In the lab, Mo2N (phase not stated) shows a bulk modulus of 301 GPa. Within optB88-vdW, beta-Mo₂N is found to have a bulk modulus of 300 GPa.
Measurements on Li2WO4 (R-3) find a formation enthalpy of -1603.7 kJ/mol (hexagonal, 298 K). Within r2SCANh, Li₂WO₄-I is found to have a formation energy of -2.4 eV per atom.
Within r2SCAN, Cu2NiSn (Fm-3m) is found to have a cohesive energy of 3.83 eV per atom.
Measurements on KI (Fm-3m) find a Debye temperature of 130.8 K (NaCl structure, from elastic constants, near 0 K). Within PBE0, KI (Fm-3m) is found to have a Debye temperature of 130 K.
KEuPSe4 (P21/m) was studied in LAK, where its spin moment of Eu equals 6.89 μB.
In the lab, TlTaS3 (Pnma) shows a volume of 22.97 Å³/atom (diffraction). TlTaS₃ (Pnma, #62) was studied in r2SCANh, where its volume equals 24 Å³ per atom.
In experiments on Sr(NO3)2 (Pa-3), the formation enthalpy is -978.2 kJ/mol, or -1.126 eV/atom (298 K). Sr(NO₃)₂ (Pa3̄, #205) was studied in vdW-DF3-opt2, where its formation energy equals -1.3 eV per atom.
zinc-blende BeTe was studied in LDA, where its volume equals 21 Å³ per atom.